Simulation summary

KSbBr₄ [#12] / r²SCAN+D3(BJ) / average distance from the Br site to the atoms in its nearest-neighbour shell: 2.832 Å
IrZn7 [Fm-3m] / GGA-PBEsol / calculated bandgap energy: 0.00 eV
carbon dioxide [#60], under an applied pressure of 2 GPa / vdW-DF3-opt1 / mean atomic volume: 12.0 A^3/atom; vs experiment: CO2 (Pa-3) at ambient pressure: volume 14.82 Å³/atom (150 K, diffraction)
FeNiCu2 [I-4m2], on the lattice of FePtCu2 / HSEsol / magnetic moment per atom: 1.02 μ_B/atom
Sr₂HfTiSe₆ [#99] / optPBE-vdW / DOS within ~0.2 eV of EF: 0.176 states/eV per atom
Hf₃As₄ [#12] / r²SCAN / DOS within ~0.2 eV of EF: 0.169 states/eV per atom
Ba₂BiH [#129] / TASK / calculated smallest direct gap: 1.694 eV
ScTaS₄ [#10], +2.4% equibiaxial strain in (100), other strain components zero / LDA / DOS within ~0.2 eV of EF: 0.109 states/eV per atom / strain energy Es: 11.59 meV atom⁻¹ / mean in-plane stress σ∥ (positive = tensile): 3.857 GPa
AlSbSe [#11], lattice fixed to that of AlAsSe / M11-L / me*: 0.64 m₀
FeCo₂Ga₄ [#139], (001)-plane biaxial strain: -2.4% / r²SCAN (remark: doubtful) / DOS within ~0.2 eV of EF: 0.260 states/eV per atom / degree of spin polarisation around EF: -36.24 % / maximum atom-resolved spin moment: 1.605 Bohr magnetons
BaLa₂Co [#166] / TM / DOS within ~0.2 eV of EF: 0.955 states/eV per atom / average Fermi velocity: 3.003 10⁵ m/s
Sc2HfZr3Al6 [P1] / PET-MAD-S 1.6 (machine-learned potential) / configurational energy relative to the ordered Imm2 structure containing 33% unlike pairs: -2.352 meV atom⁻¹
SrCa₄Mg [#123] / GGA-PBEsol / mean atomic volume: 39.1 A^3/atom
NiAgAl₃ [#8] / PET-OMat-S (machine-learned potential) / GH: 34.57 GPa / Hill-averaged Young's modulus: 92.78 GPa / ν (Hill average): 0.342 / isotropic aggregate VP: 5.178 km/s / isotropic aggregate VS: 2.538 km/s / Debye temperature from elastic wave velocities: 341.7 K
CaV2O6 [P-31m] / RPA@r²SCAN / formation enthalpy: -2.56 eV/atom; vs experiment: CaV2O6 (C2/m): formation enthalpy -2.682 eV/atom (298 K, Kubaschewski's thermochemical tables)
Hg5ZnS4TeSe [Pm], at 0.5 GPa / GGA-PBEsol / mean atomic volume: 26.1 A^3/atom
YSc₂In₂N₅ [#160] / SevenNet-0 (machine-learned potential) / formation enthalpy: -1.01 eV/atom
CsRb₂IrO₄ [#119] / r²SCAN / magnetic moment per atom: 0.25 μ_B/atom
Cu₃P₂O₈ [#2] / MACE-MPA-0 (machine-learned potential) (remark: not the ground state; doubtful: it relaxed to a cell whose proportions differ from the given one's by over 8%) / GH: 25.85 GPa / Hill-averaged Young's modulus: 64.13 GPa / ν (Hill average): 0.241 / isotropic aggregate VP: 4.404 km/s / isotropic aggregate VS: 2.574 km/s / Debye temperature from elastic wave velocities: 366.6 K
hanawaltite (Hg₇O₃Cl₂), (001)-plane biaxial strain: -2% / GGA-PBEsol (remark: without LO-TO splitting) / top zone-centre optical mode: 571 1/cm
CaPdP [#194] / r²SCAN / DOS within ~0.2 eV of EF: 0.571 states/eV per atom
wurtzite indium phosphide [#186], -2.4% equibiaxial strain in (10-10), other strain components zero / HSE / average nearest-neighbor distance: 2.511 Å / smallest first-neighbour distance of phosphorus: 2.511 Å / distance from phosphorus to the furthest atom in its first coordination sphere: 2.520 Å
SnS2, sheet, +2.4% biaxial strain in its plane / GGA-PBEsol / me*: 0.38 m₀
InYSe₂ [#67], lattice fixed to that of InYS₂ / HSE / calculated bandgap energy: 0.00 eV
Cs2SbF6 [Fm-3m] / mBEEF (remark: doubtful: a missing or small moment may come from starting with too little spin, or none) / calculated bandgap energy: 0.00 eV
Mn₂Al [#139], (110)-plane biaxial strain: -0.5% / WC / calculated bandgap energy: 0.00 eV
C2F6Hg2O6S2 [P-1], at 6 GPa / r²SCAN+D3(BJ) / mean atomic volume: 11.9 A^3/atom; vs experiment: C2F6Hg2O6S2 (P-1) at ambient pressure: volume 15.53 Å³/atom (diffraction)
Mo2Cr3 [I4/mmm] / GGA-PBEsol / DOS within ~0.2 eV of EF: 0.756 states/eV per atom
calcium orthostannate [#70] / r²SCAN / crystal density: 4.048 g/cc / average nearest-neighbor distance: 2.061 Å / a-axis length: 6.549 Å / b lattice parameter: 10.70 Å / unit-cell parameter c: 12.31 Å / ⟨d⟩ from the Ca site to its 6 NNs: 2.416 Å
Co₃AgAl₃ [#107], lattice fixed to that of Co₃AgCu₃ / PBEsol+DMFT / largest long-lived d-shell local moment in the paramagnetic state: 0.907 Bohr magnetons / largest instantaneous d-shell magnetic moment: 1.623 Bohr magnetons / quasi-particle mass in units of the bare band mass: 1.946
SrRuTeO6 [P312] / PBEsol+SOC / maximum atom-resolved spin moment: 1.421 Bohr magnetons / maximum absolute local orbital moment: 0.002 Bohr magnetons
calcite-type iron borate, uniaxial [0001] strain of +2%, laterally clamped / LDA / maximum atom-resolved spin moment: 4.025 Bohr magnetons; vs experiment: unstrained FeBO3 (R-3c): ordered moment 4.7 μB (for Fe, 77 K)